Compound & Space group & Case & Functional & Remark & Result & experimental value \\
\hline
AgCdIn & Fmmm & (110) surface, 9.3 Å film & AM05 & doubtful: it includes the strain energy of another functional's geometry & γ$_{surf}$ 0.79 J/m2 & - \\
hexagonal Co$_3$GeSi$_2$Ti$_3$ & P$\bar{6}$, #174 & - & LDA (VWN) & doubtful: it includes the strain energy of another functional's geometry & ΔE$_{mix}$ vs. P$\bar{6}$2m TiCoGe and P$\bar{6}$2m TiCoSi -8.976 meV atom⁻¹ & - \\
rhombohedral ordered Na$_{0.5}$Li$_{0.5}$Ta$_{0.5}$Nb$_{0.5}$O$_3$ & R3, #146 & - & LDA & doubtful: it includes the strain energy of another functional's geometry & ΔE$_{mix}$ vs. R3 NaLiTa$_2$O$_6$ and R3 NaLiNb$_2$O$_6$ 0.920 meV atom⁻¹ & - \\
MgFeF4 & Cmmm & (100) surface, 6.7 Å film & PBEsol & - & VBM depth below vacuum 5.68 eV & - \\
orthorhombic PtSc$_2$ & Pnma, #62 & (001) surface, 12.4 Å film & PBEsol & - & DOS near E$_F$ (about ±0.4 eV) 1.048 states/eV per atom & - \\
monoclinic Se$_4$SnTa & P2/m, #10 & isolated sheet, 4 layers & PBE+D3(BJ) & - & vacuum work function 5.29 eV & - \\
hexagonal AgAu & P$\bar{6}$m2, #187 & - & MACE-MPA-0 (machine-learned potential) & - & enthalpy of formation -0.04 eV per atom & Ag0.5Au0.5 (alloy, Fm-3m): formation enthalpy = -0.95 kcal/mol (solid solution) \\
wurtzite AlAs & P6$_3$mc, #186 & O incorporated on the As sublattice, 1 in 24 & PBEsol & - & computed largest eigenvalue gap in the neighborhood of the Fermi level 0.539 eV; computed energy gap between occupied and unoccupied states 0.000 eV & undoped AlAs (F-43m): band gap = 2.16 eV \\
monoclinic ordered MoS$_{0.5}$Se$_{1.5}$ & P2/m, #10 & isolated sheet, 3 layers & vdW-DF-cx & doubtful & VBM depth below vacuum 4.93 eV & - \\
tetragonal CoNiPd & I4mm, #107 & - & EAM (force field) & - & bulk modulus B$_0$ 164 GPa & - \\
NbPS & Immm & (001) surface, 18.0 Å film & PBE & - & DOS near E$_F$ (about ±0.2 eV) 0.431 states/eV per atom & - \\
CdMn3Se4 & P3m1 & under +2.4% of biaxial strain in the (0001) plane & PBE & - & lattice parameter a 4.356 angstrom; c 13.40 angstrom & - \\
c-BN & - & (110) surface, 7.7 Å film & PBEsol & - & VBM depth below vacuum 6.62 eV & - \\
monoclinic Al$_3$N$_3$PY & Cm, #8 & - & MACE-MPA-0 (machine-learned potential) & - & speed of sound (shear waves, polycrystal) 4.132 km/s; Debye characteristic temperature from elastic data 568.9 K & - \\
triclinic ordered Ga$_{0.5}$Al$_{0.5}$P$_{0.625}$As$_{0.375}$ & P1, #1 & - & HSE06 & - & computed largest eigenvalue gap in the neighborhood of the Fermi level 2.097 eV; computed energy gap between occupied and unoccupied states 2.097 eV & - \\
monoclinic Al$_6$As$_3$P$_2$Sb & Cm, #8 & - & PBEsol & - & computed electronic band gap 0.73 eV & - \\